Simulation summary

1T-titanium diselenide (space group P-3m1) / PET-OMAD-S (machine-learned potential) (remark: doubtful: it includes the strain energy of another functional's geometry) / energy of formation: -1.14 eV/atom
orthorhombic NbSi6V2 (space group C222) / PBE / energy of formation: -0.48 eV/atom
Ga3Al3As2Sb4 (space group Cm) / PBE / energy of formation: -0.22 eV/atom
monoclinic SSe3W2 (space group Cm) / r2SCAN (remark: doubtful: it includes the strain energy of another functional's geometry) / energy of formation: -0.67 eV/atom
monoclinic sodium tetrachlorobismuthate (NaBiCl4) (space group C2/m), two-dimensional structure, 1-layer-thick film / PBE+D3(BJ) / energy of formation: -1.33 eV/atom
Sc2GaN3 (space group Cmc21) / PBEsol / energy of formation: -1.37 eV/atom
MoTe4W, two-dimensional structure / PBE / energy of formation: -0.13 eV/atom
orthorhombic Cs3F2KO6P2 (space group Pmn21) / SevenNet-0 (machine-learned potential) / energy of formation: -2.43 eV/atom
trigonal HfSeTe (space group P3m1), two-dimensional structure, 1-layer-thick film / PBE (remark: doubtful: it includes the strain energy of another functional's geometry) / energy of formation: -1.18 eV/atom
B2 nickel monoaluminide / LDA / energy of formation: -0.70 eV/atom; vs experiment: formation enthalpy = -132.6 kJ/mol (solution calorimetry)
K4Mg4SbAs3 (space group I4mm) / LDA / energy of formation: -0.74 eV/atom
monoclinic GeN4SiSn (space group Pm) / SevenNet-l3i5+D3(BJ) (machine-learned potential) / energy of formation: -0.36 eV/atom
rhombohedral AlGa4Sb5 (space group R3m) / PBEsol (remark: doubtful: it includes the strain energy of another functional's geometry) / energy of formation: -0.10 eV/atom
orthorhombic MoNb (space group Cmmm) / PET-OMAD-S (machine-learned potential) / energy of formation: -0.06 eV/atom
tetragonal Br6Cs2PbSn (space group P4/mmm) / PBE / energy of formation: -1.38 eV/atom
monoclinic CN2Nb4Ta2 (space group C2) / SevenNet-0 (machine-learned potential) / energy of formation: -0.78 eV/atom
monoclinic MoNbS4 (space group Cm), two-dimensional structure, 1-layer-thick film / SevenNet-0 (machine-learned potential) (remark: doubtful: it includes the strain energy of another functional's geometry) / energy of formation: -0.95 eV/atom
tetragonal Co2NiSi6 (space group I4/mmm) / r2SCAN (remark: doubtful: it includes the strain energy of another functional's geometry) / energy of formation: -0.42 eV/atom
orthorhombic Al3Hf2 (space group Fdd2) / PET-OMAD-S (machine-learned potential) / energy of formation: -0.42 eV/atom
Bi2Sb2S3Se3 (space group Cm) / LDA / energy of formation: -0.27 eV/atom
rhombohedral tungsten disulphide / PBE+D3(BJ) / energy of formation: -0.95 eV/atom; vs experiment: WS2 (C7, P63/mmc): formation enthalpy = -259.4 kJ/mol (298.15 K)
monoclinic Br2HfN2Ti (space group P21/m) / SevenNet-0+D3(BJ) (machine-learned potential) / energy of formation: -1.71 eV/atom
monoclinic Al3GaMg3O12Zn3 (space group Cm) / PBE / energy of formation: -2.26 eV/atom
trigonal Bi5SbSe4Te5 (space group P3m1) / r²SCAN+rVV10 (remark: doubtful: it includes the strain energy of another functional's geometry) / energy of formation: -0.31 eV/atom
rhombohedral N8Si3Zr3 (space group R3) / TPSS (remark: doubtful: it includes the strain energy of another functional's geometry) / energy of formation: -1.14 eV/atom
trigonal diiron silicide (Fe2Si) (space group P-3m1) / SevenNet-0 (machine-learned potential) / energy of formation: -0.43 eV/atom; vs experiment: Fe2Si (phase not stated): formation enthalpy = -77.9 kJ/mol
Ge3SiC (space group Cm) / PBE+D3(BJ) (remark: doubtful: it includes the strain energy of another functional's geometry) / energy of formation: 0.32 eV/atom
rhombohedral HfN5Zr4 (space group R-3m) / PBE / energy of formation: -1.76 eV/atom
rhombohedral AsGa5Sb4 (space group R3m) / PBEsol / energy of formation: -0.14 eV/atom
rhombohedral GaInO3 (space group R32) / SevenNet-l3i5 (machine-learned potential) / energy of formation: -1.65 eV/atom
ZrTiN2O (space group Cc) / r²SCAN+rVV10 (remark: doubtful: it includes the strain energy of another functional's geometry) / energy of formation: -2.29 eV/atom
rhombohedral Sb2SnTe4 (space group R-3m), two-dimensional structure, 1-layer-thick film / PET-OMAD-S (machine-learned potential) (remark: doubtful: it includes the strain energy of another functional's geometry) / energy of formation: -0.14 eV/atom